Calculated properties

PET-OMat-S (machine-learned potential) run on Au2Pb (Fd-3m), -0.5% biaxial strain in the (001) plane finished: volume = 22 Å³/atom; vs experiment: unstrained Au2Pb (Fd-3m): volume 20.75 Å³/atom (diffraction)
PBEsol run on Ca2PtRhSi2 (P21/m), +0.75% biaxial strain in the (001) plane finished: volume = 20 Å³/atom
r2SCAN run on rubidium potassium cadmium oxide RbKCdO2 (I4mm, #107), -1.5% biaxial strain in the (001) plane finished: volume = 23 Å³/atom
PBEsol run on Ga2AsSb (R3m, #160) finished: volume = 26 Å³/atom
r2SCAN+D3(BJ) run on manganese iridium oxide MnIrO4 (P2_1, #4) (remark: doubtful) finished: volume = 11 Å³/atom
r2SCAN+D3(BJ) run on C30H16N9 (P-1, #2), at 1 GPa finished: volume = 10 Å³/atom; vs experiment: C30H16N9 (P-1) at ambient pressure: volume 11.43 Å³/atom (100 K, diffraction)
PBEsol run on intermetallic LiNbIrAl (F-43m, #216) finished: volume = 14 Å³/atom
GFN1-xTB (tight binding) run on SnSi5C6 (R3) finished: volume = 12 Å³/atom
PBEsol run on intermetallic Fe7Pd (I4/mmm, #139) finished: volume = 12 Å³/atom
PBEsol run on Sr3GeO5 (P-43m, #215) finished: volume = 16 Å³/atom
rVV10 run on C3I3N3 (R-3c), at 1.5 GPa finished: volume = 20 Å³/atom
r2SCAN run on iron gold antimonide FeAuSb4 (P2/m, #10), -1.5% biaxial strain in the (001) plane finished: volume = 22 Å³/atom
PET-MAD-S 1.6 (machine-learned potential) run on strontium bismuth fluoride SrBiF5 (Immm, #71) finished: volume = 21 Å³/atom
r2SCAN run on magnesium scandium nitride Mg2Sc6N (Fm-3m, #225) finished: volume = 21 Å³/atom
rVV10 run on SnBrI (Pnma) finished: volume = 35 Å³/atom
LDA run on intermetallic NpSn3 (Pm-3m, #221), +3% biaxial strain in the (001) plane finished: volume = 24 Å³/atom; vs experiment: unstrained NpSn3 (Pm-3m): volume 24.77 Å³/atom (diffraction)
PBEsol run on BaSrCa2As2O (I4mm, #107) finished: volume = 25 Å³/atom
HSE06+D3(BJ) run on C5H4N2O2 (P21/m), at 1 GPa finished: volume = 9 Å³/atom; vs experiment: C5H4N2O2 (P21/m) at ambient pressure: volume 10.17 Å³/atom (293 K, diffraction)
HSE12s run on intermetallic Nb11W (Cmmm, #65) finished: volume = 18 Å³/atom
GFN1-xTB (tight binding) run on PtNb2S6 (C2/m), at 3 GPa finished: volume = 15 Å³/atom
PET-MAD-S 1.6+D3(BJ) (machine-learned potential) run on Bi4Ga4Se8TeS3 (Pm, #6) finished: volume = 27 Å³/atom
PBEsol run on ScO2 (C2/m), +1.2% biaxial strain in the (001) plane finished: volume = 11 Å³/atom
PBEsol run on NaAg3HfTe4 (P-43m) finished: volume = 31 Å³/atom
r2SCAN run on C14 TiCr2, at 3 GPa finished: volume = 13 Å³/atom; vs experiment: TiCr2 (P63/mmc) at ambient pressure: volume 14.05 Å³/atom (diffraction)